Simulation summary

Crystal & Symmetry & Theory & Remark & Bulk modulus K [GPa] & measured \\
\hline
GeSiSn$_{2}$ & No. 115 & vdW-DF2 & - & 35 & - \\
CdMgTe$_{6}$Zn$_{4}$ & No. 5 & MACE-MPA-0 (machine-learned potential) & - & 42 & - \\
PdAg3 & P-6m2 & r2SCAN+rVV10 & - & 130 & - \\
pyrophanite (MnO$_{3}$Ti) & - & SevenNet-0 (machine-learned potential) & - & 148 & bulk modulus = 170 GPa \\
GePd$_{2}$Pt$_{2}$Si$_{3}$ & No. 6 & PET-OMAD-S (machine-learned potential) & - & 164 & - \\
GeSi5 & P3m1 & GFN1-xTB (tight binding) & - & 83 & - \\
OSn & No. 225 & DFT (PBEsol) & - & 106 & OSn (P4/nmm): bulk modulus = 35 GPa (powder, energy-dispersive X-ray diffraction under pressure) \\
C$_{6}$Si$_{5}$Sn & No. 156 & PET-MAD-S 1.6 (machine-learned potential) & - & 196 & - \\
Sr3Rh2O7 & I4/mmm & MACE-MPA-0 (machine-learned potential) & - & 124 & - \\
ClO$_{3}$Rb & No. 160 & DFT-LDA & - & 28 & - \\
K4AsI & I4/mmm & PET-OMAD-S (machine-learned potential) & - & 12 & - \\
ISbZn$_{2}$ & No. 156 & PBE+D3(BJ) & - & 29 & - \\
Mo$_{2}$Pt$_{6}$W & No. 12 & PET-OMat-S (machine-learned potential) & - & 267 & - \\
AlGaPSb & No. 25 & DFT (PBEsol) & - & 66 & - \\
CrO$_{2}$Pt & No. 12 & MACE-MPA-0 (machine-learned potential) & doubtful & 208 & - \\
CoF$_{6}$FeNa$_{2}$ & No. 12 & CHGNet 0.3.0 (machine-learned potential) & - & 41 & - \\
CGeSn$_{2}$ & No. 156 & DFT (PBEsol) & - & 74 & - \\
NbO$_{3}$Sn & No. 221 & DFT (PBEsol) & - & 197 & - \\
Al$_{2}$Ga$_{2}$InN$_{5}$ & No. 8 & PET-MAD-S 1.6+D3(BJ) (machine-learned potential) & - & 190 & - \\
rutile GeO2 & P42/mnm & DFT (r2SCAN) & - & 248 & bulk modulus = 258 GPa (argutite, isothermal) \\
AgGeY & No. 189 & DFT (PBEsol) & - & 96 & - \\
NbS$_{2}$Se$_{2}$Sn & No. 156 & PBE+D3(BJ) & - & 40 & - \\
Sn & Fm-3m & DFT (PBE) & - & 48 & Sn (I41/amd): bulk modulus = 53 GPa \\
Al4As3Sb & Cm & DFT (PBEsol) & - & 66 & - \\